Task: estimate the optB88-vdW result for monoclinic CoPt2Ni (C2/m).
Answer: density of states within about 0.4 eV of the Fermi level 1.393 states/eV per atom, spin polarisation near the Fermi level -57.15 % and largest spin moment on one atom 1.866 μB

Task: estimate the SCAN result for WSiC2 (P63mc).
Answer: density of states within about 0.2 eV of the Fermi level 0.329 states/eV per atom

Q: What does r2SCAN give for hexagonal WMoTiC3 (P-6)?
A: The lowest optical phonon at the zone centre (negative if imaginary) is 154.2 cm⁻¹.

Task: estimate the PBEsol result for tetragonal Ba2Fe2OSe2F2 (I4/mmm).
Answer: volume 18 Å³/atom
Measurements on it find a volume of 19.08 Å³/atom (293 K, diffraction).

Task: estimate the PBEsol result for eta-AuSn4 (Ccce) (-0.8% [001] uniaxial strain).
Answer: density of states within about 0.2 eV of the Fermi level 0.440 states/eV per atom, energy relative to the unstrained cell 0.368 meV/atom and uniaxial stress, positive in tension -0.505 GPa

Task: estimate the HSE06 result for orthorhombic Cs3AuI2 (Immm).
Answer: volume 57 Å³/atom

Q: What does N12 give for GaAl4N5 (Imm2)?
A: The hole mass (harmonic mean over directions) is 0.943 m_e.

Q: What does optPBE-vdW give for tetragonal EuAg2Si2 (I4/mmm) (remark: without LO-TO splitting)?
A: The top optical phonon is 427 cm-1.